InAs by r2SCAN+rVV10 => bulk modulus 60 GPa; vs experiment: bulk modulus = 58 GPa
KHfZr₂O₂N₂ (space group R3m) by DFT-r2SCAN => shear modulus 93 GPa, Young's modulus 234 GPa
K₂Sn₂O₃ (space group P4₂/nnm) by the study of doping limits (r2SCAN, against HSE06's band edges) => p-type doping limit above the valence-band top -0.74 eV, n-type doping limit below the conduction-band bottom 0.00 eV
La₂NdCuAl₂O₉ (space group C2/c), neutral O monovacancy (V_{O}) by DFT-r2SCAN (remark: 4f moments left out) => change of the net moment by a vacancy 0.00 μB
GaTe (space group R3m), (0001) surface by DFT-r2SCAN => surface energy 0.03 J/m2
Nb₃WIr₂Pt₆ (001) surface (space group Pmm2) by DFT-r2SCAN => surface energy 2.22 J/m2
Mo4Ge3Si5 (space group P4/nmm), compare: mixture by PBEsol against the same mixture relaxed again => energy in PBEsol above the mixture of its competing phases 2 meV per atom
ordered CaHf₀.₅Ti₀.₅O₃ (space group P2₁/m), neutral O monovacancy (V_{O}) by DFT-r2SCAN (remark: unsure) => change of the net moment by a vacancy 0.00 μB